PET-OMat-S (machine-learned potential) run on KMgSb in P4/nmm, #129, under biaxial strain of -3% in the (001) plane, other dimensions fixed (remark: without LO-TO splitting) finished: highest Γ-point phonon frequency = 272 1/cm
SevenNet-0 (machine-learned potential) run on Pb2HfSnO6 in P4/mmm, #123, external pressure of 5 GPa (remark: without LO-TO splitting) finished: highest Γ-point phonon frequency = 762 1/cm
PET-OMat-S (machine-learned potential) run on Cu3Bi in Fm-3m, #225 (remark: without LO-TO splitting) finished: highest Γ-point phonon frequency = 126 1/cm
revPBE run on rhombohedral Al4C3 in R-3m, #166 (remark: without LO-TO splitting) finished: highest Γ-point phonon frequency = 845 1/cm [observed: highest zone-centre phonon 864 cm⁻¹ (the highest of six Raman-active modes, at room temperature, by Raman spectroscopy, on a powder)]
SevenNet-l3i5 (machine-learned potential) run on Hf3Nb3Al2C4 in P3m1, #156 (remark: without LO-TO splitting) finished: highest Γ-point phonon frequency = 656 1/cm
r2SCAN run on In2MoO6 in P4_2/mnm, #136 (remark: without LO-TO splitting) finished: highest Γ-point phonon frequency = 811 1/cm
PBEsol run on B2 PdAl, external pressure of 10 GPa (remark: without LO-TO splitting) finished: highest Γ-point phonon frequency = 272 1/cm
LDA run on KRbSn2O3 in R-3m, #166, (0001) in-plane biaxial strain of -0.8% (remark: without LO-TO splitting) finished: highest Γ-point phonon frequency = 732 1/cm
MACE-MPA-0 (machine-learned potential) run on K2Zn3N2Te in P6/mmm, #191 (remark: without LO-TO splitting) finished: highest Γ-point phonon frequency = 723 1/cm
r2SCAN run on InBPSb in R3m, #160, external pressure of 1.5 GPa (remark: without LO-TO splitting) finished: highest Γ-point phonon frequency = 692 1/cm
PBEsol run on LaScO3 in P3m1, #156 (remark: without LO-TO splitting) finished: highest Γ-point phonon frequency = 576 1/cm
PBE run on PbSi3 in P3m1, #156 (remark: without LO-TO splitting) finished: highest Γ-point phonon frequency = 429 1/cm